PBE+D3(BJ) gives trigonal SnNbS2Se2 in P3m1, no. 156 (at a pressure of 2 GPa) a volume per atom of 20.4 Å³/atom.
DFT (LDA) gives Ge2SiC in P3m1 (at 12 GPa) a volume per atom of 15.5 Å³/atom.
DFT-PBE gives InGaAlN3 in P3m1 a volume per atom of 10.4 Å³/atom.
PET-OMat-S+D3(BJ) (machine-learned potential) gives Mo2S3Se in P21/m a volume per atom of 18.1 Å³/atom.
SevenNet-l3i5+D3(BJ) (machine-learned potential) predicts that hexagonal AlB5As6 in P-6m2, no. 187 has a volume per atom of 18.7 Å³/atom.
DFT-PBEsol predicts that rhombohedral PbSiO3 in R32, no. 155 has a volume per atom of 11.7 Å³/atom. Measurements on PbSiO3 (P2/c) find a volume of 14.93 Å³/atom (diffraction).
DFT-PBE predicts that HfZrGe2Se8 in P2 has a volume per atom of 30.3 Å³/atom.
MACE-MPA-0 (machine-learned potential) gives tetragonal Li2PdH4 in I4/mmm, no. 139 (-1.5% equibiaxial strain in (001)) a volume per atom of 9.6 Å³/atom.
PET-OMat-S+D3(BJ) (machine-learned potential) predicts that rhombohedral Ga7AlP2As6 in R3, no. 146 (-1.2% equibiaxial strain in (0001)) has a volume per atom of 20.0 Å³/atom.
DFT-PBEsol predicts that CuGaS2 in P3m1 (-2% biaxial strain in the (0001) plane) has a volume per atom of 17.9 Å³/atom. Measurements on unstrained CuGaS2 (I-42d) find a volume of 18.75 Å³/atom (diffraction).
DFT-PBEsol predicts that cubic Li3NbS4 in P-43m, no. 215 has a volume per atom of 27.2 Å³/atom.
DFT-PBEsol gives CSi7 in Pmm2 a volume per atom of 17.1 Å³/atom.
SevenNet-l3i5+D3(BJ) (machine-learned potential) gives monoclinic W2SiGeO8 in Pm, no. 6 (remark: doubtful: it relaxed to a cell whose proportions differ from the given one's by over 8%) a volume per atom of 10.4 Å³/atom.
MEAM (force field) gives tetragonal CoNiAl2 in P4/mmm, no. 123 (at a pressure of 12 GPa) (remark: doubtful: it relaxed to a cell whose proportions differ from the given one's by over 8%) a volume per atom of 11.1 Å³/atom.
DFT-PBEsol gives tetragonal Fe2Ni3Zn in P4/mmm, no. 123 a volume per atom of 11.0 Å³/atom.
DFT-PBEsol predicts that orthorhombic Mg3Zn4S3Se4 in Imm2, no. 44 has a volume per atom of 22.5 Å³/atom.
MACE-MPA-0+D3(BJ) (machine-learned potential) gives hexagonal In2NP in P-6m2, no. 187 a volume per atom of 19.9 Å³/atom.
AM05 predicts that ScAlO3 in R3c (at 6 GPa) has a volume per atom of 9.5 Å³/atom. When ScAlO3 (Pnma) at ambient pressure is measured, the volume is 9.30 Å³/atom (283 K, diffraction).
PET-OMAD-S (machine-learned potential) gives hexagonal Y2ScAlO6 in P-6m2, no. 187 (at a pressure of 3 GPa) a volume per atom of 12.3 Å³/atom.
SevenNet-l3i5 (machine-learned potential) gives trigonal TiNb2CN2 in P3m1, no. 156 (under uniaxial strain of -2.4% in the [11-20] direction) a volume per atom of 10.6 Å³/atom.
PET-OMat-S (machine-learned potential) predicts that monoclinic PdNi3Ge2Si2 in Pm, no. 6 (+2.4% equibiaxial strain in (100)) has a volume per atom of 13.9 Å³/atom.
vdW-DF-cx predicts that B2 LaMg has a volume per atom of 30.0 Å³/atom. Experiment gives it a volume of 31.29 Å³/atom (diffraction).
PET-OMAD-S (machine-learned potential) predicts that ZrTaSiGe in Pmm2 (at 4 GPa) has a volume per atom of 16.6 Å³/atom.
PET-MAD-S 1.6+D3(BJ) (machine-learned potential) predicts that perovskite CsCdF3 (under uniaxial strain of -2% in the [110] direction) has a volume per atom of 17.6 Å³/atom.
PET-OMat-S+D3(BJ) (machine-learned potential) predicts that InS in P63/mmc (at 2 GPa) has a volume per atom of 24.9 Å³/atom. Experimentally, InS (Pnnm) at ambient pressure has a volume of 23.29 Å³/atom (diffraction).
MACE-MPA-0 (machine-learned potential) gives Sn2Ge5Si in P3m1 a volume per atom of 25.8 Å³/atom.
DFT-PBEsol gives AlTaO4 in Pbcn (-1% biaxial strain in the (001) plane) a volume per atom of 9.9 Å³/atom. Measurements on unstrained AlTaO4 (Pbcn) find a volume of 10.06 Å³/atom (diffraction).
DFT-PBEsol gives monoclinic InGa3As2Sb2 in Pm, no. 6 a volume per atom of 26.9 Å³/atom.
PET-MAD-S 1.6 (machine-learned potential) gives orthorhombic B3NAs2 in Imm2, no. 44 a volume per atom of 10.8 Å³/atom.
DFT (LDA) gives Cu2O in Pn-3m a volume per atom of 12.1 Å³/atom. Experiment gives Cu2O (Pn-3m) a volume of 12.97 Å³/atom (diffraction).
PET-OMat-S (machine-learned potential) gives tetragonal Mo3Nb3CN5 in P4mm, no. 99 a volume per atom of 10.6 Å³/atom.
DFT-PBEsol gives tetragonal Lu2AsPO8 in I-4m2, no. 119 a volume per atom of 11.8 Å³/atom.